Calculated properties

In experiments on Ir (Fm-3m), the bulk modulus is 355 GPa (fcc). Calculations on fcc Ir in Fm-3m with PBEsol, Reuss's bound at 300 K, on the crystal relaxed again in that yield a bulk modulus of 376 GPa.

As measured, ZrW2O8 (P213) has a bulk modulus of 74.5 GPa (alpha, cubic, 300 K, resonant ultrasound). Calculations on cubic ZrW2O8 in P213 with SCAN yield a bulk modulus of 100 GPa.

In the lab, YbP (Fm-3m) shows a bulk modulus of 104 GPa (295 K, synchrotron powder X-ray diffraction under pressure). With DFT (PBE), we obtain for YbP in Fm-3m a bulk modulus of 66 GPa.

Calculations on half-Heusler ErPdSb with revPBE yield a bulk modulus of 85 GPa.

When SrCO3 (Pnma) is measured, the bulk modulus is 58 GPa (strontianite, isothermal, pressure derivative assumed 4, DAC compression). Calculations on strontianite (SrCO3) with optB88-vdW yield a bulk modulus of 65 GPa.

Calculations on PdCrO2 in R-3m with optB86b-vdW yield a bulk modulus of 177 GPa.

As measured, CuH (P63mc) has a bulk modulus of 72 GPa (wurtzite, powder, equation of state from earlier experiment). Calculations on wurtzite CuH with RPBE yield a bulk modulus of 98 GPa.

Measurements on Be4Si2O7(OH)2 (Cmc21) find a bulk modulus of 70 GPa (bertrandite, single crystal, isothermal, static compression). Calculations on bertrandite (Be4Si2O7(OH)2) with r²SCAN+D3 yield a bulk modulus of 75 GPa.

In experiments on NaNiO2 (C2/m), the bulk modulus is 119.6 GPa (monoclinic Jahn-Teller distorted layered, 290 K, high-pressure neutron powder diffraction). With PET-OMat, Reuss's bound at 300 K, on a structure that the potential relaxed and DFT didn't, we obtain for monoclinic NaNiO2 a bulk modulus of 87 GPa.

When ZnS (F-43m) is measured, the bulk modulus is 76 GPa (zincblende). Calculations on zincblende ZnS in F-43m (at the r²SCAN equilibrium geometry) with RPA yield a bulk modulus of 79 GPa.

When LaFe4Sb12 (Im-3) is measured, the bulk modulus is 89 GPa (skutterudite, 298 K, 99% dense). With RPBE, we obtain for filled skutterudite LaFe4Sb12 a bulk modulus of 80 GPa.

As measured, MgTiO3 (R-3) has a bulk modulus of 161 GPa (single crystal, high-pressure single-crystal X-ray diffraction). With revPBE, we obtain for geikielite (MgTiO3) a bulk modulus of 150 GPa.

Experimentally, CuMnO2 (C2/m) has a bulk modulus of 116 GPa (monoclinic distorted delafossite, powder, synchrotron XRD in diamond anvil cell). Calculations on CuMnO2 in C2/m with PBE, Reuss's bound, as under hydrostatic pressure yield a bulk modulus of 84 GPa.

With rev-vdW-DF2, we obtain for wurtzite-derived BeSiN2 a bulk modulus of 224 GPa.

Experiment gives Co3O4 (Fd-3m) a bulk modulus of 190 GPa. With optB86b-vdW, we obtain for Co3O4 in Fd-3m a bulk modulus of 217 GPa.

Experimentally, Ba (Im-3m) has a bulk modulus of 9.76 GPa (bcc, 293 K). With revPBE+D3, we obtain for Ba-I a bulk modulus of 9 GPa.

Calculations on Ni3Si in Pm-3m with DFT (PBEsol) yield a bulk modulus of 241 GPa.

Experiment gives Mn3Al2Si3O12 (Ia-3d) a bulk modulus of 178.8 GPa (Brillouin scattering). With DFT (PBE), we obtain for Mn3Al2Si3O12 garnet a bulk modulus of 157 GPa.

When BiCuOSe (P4/nmm) is measured, the bulk modulus is 83 GPa (powder, synchrotron XRD in diamond anvil cell). With revPBE+D3, we obtain for BiCuOSe in P4/nmm a bulk modulus of 90 GPa.

Experiment gives LaGaO3 (Pnma) a bulk modulus of 165 GPa (second-order Birch-Murnaghan fit to published V-P data). Calculations on orthorhombic LaGaO3 with PBE, under hydrostatic pressure yield a bulk modulus of 153 GPa.

Experimentally, NiF2 (P42/mnm) has a bulk modulus of 119.75 GPa (298 K, isothermal). Calculations on rutile NiF2 in P42/mnm with HSE06+D3 (remark: D3 may have made this false) yield a bulk modulus of 124 GPa.

In the lab, CeVO4 (I41/amd) shows a bulk modulus of 125 GPa (zircon, powder, 300 K, high-pressure synchrotron XRD). With HSE06+D3, we obtain for CeVO4 in I41/amd a bulk modulus of 127 GPa.

Experimentally, RbBH4 (Fm-3m) has a bulk modulus of 14.5 GPa. With r²SCAN+D3, we obtain for cubic RbBH4 in F-43m a bulk modulus of 16 GPa.

In the lab, CrH (P63/mmc) shows a bulk modulus of 248 GPa (298 K, DAC XRD compression). With r²SCAN+D3, we obtain for hexagonal CrH in P63/mmc a bulk modulus of 95 GPa.

Measurements on CuBr (F-43m) find a bulk modulus of 36.6 GPa (powder, high-pressure neutron diffraction). With HSEsol, we obtain for gamma-CuBr a bulk modulus of 50 GPa.

Experiment gives TiNi (Pm-3m) a bulk modulus of 140 GPa (B2). With r²SCAN+D3, we obtain for B2 TiNi in Pm-3m a bulk modulus of 181 GPa.

When GaV4S8 (F-43m) is measured, the bulk modulus is 116.3 GPa (single crystal, 295 K, single-crystal synchrotron X-ray diffraction in a diamond anvil cell). With r2SCAN meta-GGA, we obtain for GaV4S8 in F-43m a bulk modulus of 81 GPa.

In experiments on ZnCO3 (R-3c), the bulk modulus is 124 GPa. Calculations on smithsonite (ZnCO3) in R-3c with r²SCAN+rVV10, Reuss's bound, as under hydrostatic pressure yield a bulk modulus of 136 GPa.

Experiment gives CoCO3 (R-3c) a bulk modulus of 125 GPa (calcite structure, powder, 300 K, high-pressure energy-dispersive XRD). Calculations on calcite-type CoCO3 with vdW-DF2, Reuss's bound, as under hydrostatic pressure yield a bulk modulus of 107 GPa.

Measurements on ZnGa2O4 (Fd-3m) find a bulk modulus of 233 GPa (spinel). Calculations on ZnGa2O4 spinel with r²SCAN+D3 yield a bulk modulus of 202 GPa.

Experimentally, CuCrO2 (R-3m) has a bulk modulus of 156 GPa (delafossite, powder, 298 K, 3rd-order Birch-Murnaghan fit, high-pressure XRD). Calculations on mcconnellite (CuCrO2) with vdW-DF-cx yield a bulk modulus of 157 GPa.

With AM05, Reuss's bound, as under hydrostatic pressure, we obtain for Ca2CuO3 in Immm a bulk modulus of 113 GPa.